First-principles data

rhombohedral Bi (R-3m) was studied in PET-OMat-S (machine-learned potential), where its volume per atom equals 36.7 Å3/atom. When Bi (R-3m) is measured, the volume is 34.99 Å³/atom (4 K, diffraction).
Within rVV10, SnGeBi2Te5 (R3m) (+2.4% uniaxial strain along [1-100], other dimensions held) is found to have a strain-induced change in total energy of 3.477 meV per atom and a σ (uniaxial, tension positive) of 1.311 GPa.